First-principles data

ordered W<sub>0.75</sub>Mo<sub>0.25</sub> (Cmmm, No. 65) by DFT-PBEsol => electron-phonon coupling constant λ 0.305, electrons' mean free path at 300 K 15.30 nm
B2PAs (P-4m2) by LDA (VWN) => computed band gap 0.95 eV
CuAgIn2S2Se2 (P1) by DFT-r2SCAN => hole mass (harmonic mean over directions) 0.237 m_e, highest zone-centre vibration of the computed cell 304.7 cm⁻¹, energy of mixing from AgInSSe and CuInSSe in the Cc structure 5.201 meV/atom
ThCaF<sub>6</sub> (Fm-3m, No. 225) by DFT-PBEsol => mean electron mass 0.66 electron masses
CaLa2CSn (P4/mmm) by DFT-HSE06 => volume 27.4 Å³ per atom
HgCdMgS<sub>3</sub> (Cm, No. 8) by PET-OMAD-S (machine-learned potential) => volume 24.1 Å³ per atom
K<sub>4</sub>SiGeP<sub>4</sub> (I222, No. 23) by DFT (LDA) => energy of formation -0.46 eV per atom
SrV<sub>2</sub>O<sub>6</sub> (strontium metavanadate) (C2/m, No. 12) by DFT-r2SCAN => static permittivity 21.9
YCoAl5 (P4/mmm) by DFT-PBEsol => bulk modulus 100 GPa
Sn<sub>2</sub>BaTe<sub>3</sub> (P-3m1, No. 164) by PET-OMat-S (machine-learned potential) (remark: without LO-TO splitting) => top optical phonon 123 cm⁻¹
Co<sub>4</sub>YMg (F-43m, No. 216) by DFT-HSE06 (remark: doubtful; without LO-TO splitting) => top optical phonon 273 cm⁻¹
trigonal WMoHfO8 (P3m1, No. 156) by DFT (LDA) => energy of formation -2.74 eV per atom
SiO2 (C2), -0.75% uniaxial strain along [100] by DFT-r2SCAN => lattice constant a 7.545 Å, lattice constant b 11.99 Å, lattice constant c 4.914 Å, density 1.959 g/cm³, mean distance to the nearest neighbour 1.612 Å, shortest distance from O to its first shell of neighbours 1.601 Å [experiment: unstrained SiO2 (hexagonal): density 2650 kg/m³ (298 K)]
InB<sub>5</sub>P<sub>6</sub> (R3, No. 146) by DFT-r2SCAN => lowest optical phonon at the zone centre (negative if imaginary) 132.0 cm⁻¹
Zn<sub>2</sub>AuLaSi (Imm2, No. 44), lattice parameters set to LaAuZn<sub>2</sub>Ge values by DFT-HSE06 => computed band gap 0.00 eV
2H-MoTe2 (P63/mmc), -1% uniaxial strain along [1-100] by DFT (LDA) => volume 23.9 Å³ per atom [experiment: unstrained MoTe2 (P63/mmc): volume 24.96 Å³/atom (diffraction)]